Computed values

When unstrained SiC (P63mc) is measured, the volume is 10.34 Å³/atom (diffraction). Calculations on 2H-SiC (P63mc) (+1.5% biaxial strain in the (0001) plane) with DFT (PBEsol) yield a volume of 10.6 Å³ per atom.